First-principles data

Calculations on C14 Laves phase TiCr₂ with HSE06 yield a mean atomic volume of 13.0 Å3/atom. Measurements on TiCr2 (P63/mmc) find a volume of 14.05 Å³/atom (diffraction).
With rev-vdW-DF2, we obtain for BaPbCl (R3̄m) a lowest ω_opt(Γ) (< 0 if imaginary) of 55.85 cm^-1.